Simulation summary

compound; symmetry; case; lab value; method; remark; result
NiZrTiS4; Cm; -; -; hybrid DFT (HSE06); -; computed Eg (direct) 0.57 eV
Eu4H3Cl5; P-42m; -; -; DFT (r2SCAN); -; average volume per atom 20.8 Å^3/atom
VMgLiF7; C222_1; -; -; PBE+U; the magnetic order is undecided; total magnetic moment per atom 0.10 μB per atom
Li4GeO4 (lithium orthogermanate); P-42_1c; -; Li4GeO4 (Cmcm): volume 9.60 Å³/atom (diffraction); a learned potential, on a structure that the potential relaxed and DFT didn't; -; "volume after relaxation with a machine-learning interatomic potential instead of DFT 9.08 Å^3/atom; formation energy from a machine-learning potential on its own relaxed structure without DFT relaxation -2.200 eV per atom; MLIP energy above competing phases (MLIP-relaxed structure, no DFT relaxation) 83 meV/atom"
In3Ni2; P-3m1; -; volume 17.65 Å³/atom (diffraction); DFT-PBE; -; average volume per atom 18.3 Å^3/atom
AgCs4F5; I4; -; -; DFT (r2SCAN); -; total magnetic moment per atom 0.00 μB per atom
HoO(OH); R3m; -; -; DFT (r2SCAN); -; "density 6.54 g/cm³; energy above the convex hull of competing phases 90 meV/atom"
LiAs2F7; Imm2; -; -; r2SCAN+rVV10; -; total magnetic moment per atom 0.00 μB per atom
Eu4CaBr4F6; I4/mmm; -; -; DFT (r2SCAN); -; "density 5.98 g/cm³; energy above the convex hull of competing phases 14 meV/atom; E_coh per atom 4.89 eV per atom"
PdNiO3; R-3; -; -; r2SCAN+U; -; average volume per atom 10.3 Å^3/atom
NiCoW2Si2; Cmcm; spin polarization neglected; -; DFT (r2SCAN); -; "density 12.45 g/cm³; E_coh per atom 6.16 eV per atom; D(EF) 0.527 per eV per atom"
Au2CuKS2; C2/m; -; -; DFT (r2SCAN); -; average volume per atom 25.6 Å^3/atom
Mg2Er; I4/mmm; -; -; DFT-PBE; -; E_f -0.04 eV per atom
LiVPd2; I4/mmm; -; -; DFT (r2SCAN); -; "density 7.93 g/cm³; E_coh per atom 3.87 eV per atom; D(EF) 0.659 per eV per atom"
TaNiTe2; Pmna; -; -; r2SCAN+rVV10; -; E_f -0.42 eV per atom
AlPd2Mg; Fm-3m; -; -; DFT (r2SCAN); -; "density 7.41 g/cm³; energy above the convex hull of competing phases -2 meV/atom; D(EF) 0.35 per eV per atom"
anticotunnite cesium selenide; -; -; -; hybrid DFT (HSE06); -; computed electronic band gap 2.91 eV
ordered CuBSe0.5S1.5; P222_1; -; -; DFT (r2SCAN); -; average volume per atom 14.7 Å^3/atom
Mg2Co2O(OH)7; Pm; -; -; DFT (r2SCAN); -; "density 3.42 g/cm³; energy above the convex hull of competing phases 41 meV/atom; E_coh per atom 4.24 eV per atom"
KAlF4 (potassium tetrafluoroaluminate); P2/c; -; -; DFT (r2SCAN); -; total magnetic moment per atom 0.00 μB per atom
RbAu (rubidium auride); Fm-3m; -; -; DFT (r2SCAN); -; E_f -0.25 eV per atom
CrRe3B2; Cmcm; -; -; DFT (r2SCAN); -; total magnetic moment per atom 0.00 μB per atom
GeAs4Te7; P-3m1; -; -; vdW-DF-cx; -; total magnetic moment per atom 0.00 μB per atom
CdGeO3 (cadmium metagermanate); C2/c; -; volume 12.98 Å³/atom (diffraction); DFT (r2SCAN); -; average volume per atom 13.0 Å^3/atom
HfSrSiO5; C2/c; -; -; DFT (r2SCAN); -; "density 5.81 g/cm³; energy above the convex hull of competing phases 8 meV/atom; E_coh per atom 6.84 eV per atom"
chalcopyrite GaAs0.5P0.5; -; -; GaAs0.5P0.5 (alloy, F-43m): smallest direct gap 2.04 eV (polycrystal, 1e+17 carriers per cm³, 300 K, electroreflectance); hybrid DFT (HSE06); -; "computed Eg (direct) 2.00 eV; density 4.72 g/cm³; energy above the convex hull of competing phases 5 meV/atom"
CsRbTa2O6; C2/m; -; -; DFT (r2SCAN); -; "density 6.54 g/cm³; energy above the convex hull of competing phases -7 meV/atom; E_coh per atom 6.29 eV per atom"
BeMnTiO4; Imma; -; -; r2SCAN+U; -; "max. atomic moment 4.10 Bohr magnetons; volume magnetization μ0M 0.00 T; energy advantage of parallel spin alignment over the best alternative arrangement -70 meV per magnetic atom"
Fe9Co3O16; P2; -; -; r2SCAN+U; -; E_f -1.62 eV per atom
MnGeTe2; R-3m; -; -; DFT-PBE; -; average volume per atom 25.6 Å^3/atom
ordered HfTiSb0.5As0.5; I4mm; -; -; DFT (r2SCAN); -; E_f -0.77 eV per atom
Ag3KS2; P-3m1; -; -; DFT (r2SCAN); -; "density 4.31 g/cm³; E_coh per atom 3.04 eV per atom"